Calculated properties

| formula | symmetry | system | method | remark | result | measured |
|---|---|---|---|---|---|---|
| tetragonal GaAl2N3 | P4/nmm | (110)-plane biaxial strain: -1.2% | PBEsol | - | calculated direct gap E_g,dir 2.355 eV | GaAl2N3 (alloy, P63mc): band gap 4.87 eV (film, optical transmittance and reflectance) |
| tetragonal PtSn2 | I4/mcm | - | r²SCAN | - | crystal density 11.34 g cm⁻³; avg. NN distance r_NN 2.880 Å; a-axis lattice constant 6.619 Å; c lattice constant 5.784 Å; ⟨d⟩ from the Pt site to its 10 NNs 2.882 Å | - |
| trigonal Hf2TiPt9 | P-3m1 | (0001)-plane biaxial strain: -1.5% | PBEsol | - | electronic density of states near the Fermi level (within about 0.4 eV) 0.442 states/eV per atom; energy relative to the unstrained structure 11.76 meV/atom; avg. in-plane stress (+ = tension) -8.392 GPa | - |
| monoclinic Ga3B2As4Sb | Cm | - | PBEsol | - | calculated VBM–CBM gap 0.00 eV | - |
| tetragonal SrCaW2O8 | I-4 | - | r²SCAN | doubtful | harmonic mean of the directional hole effective masses 2.336 m₀ | - |
| triclinic AlGa3Te6 | P1 | - | PBEsol | - | transverse sound velocity v_t of the polycrystalline aggregate 1.788 km/s; θ_D^el 188.3 K | - |
| hexagonal Al5C3N | P6_3mc | - | M11-L | - | calculated VBM–CBM gap 1.62 eV | Al5C3N (alloy, P63/mmc): band gap 2.2 eV |
| SrPt2Hg3 | P6/mmm | - | MACE-MPA-0 (machine-learned potential) | without LO-TO splitting | top zone-centre optical mode 146 cm-1 | - |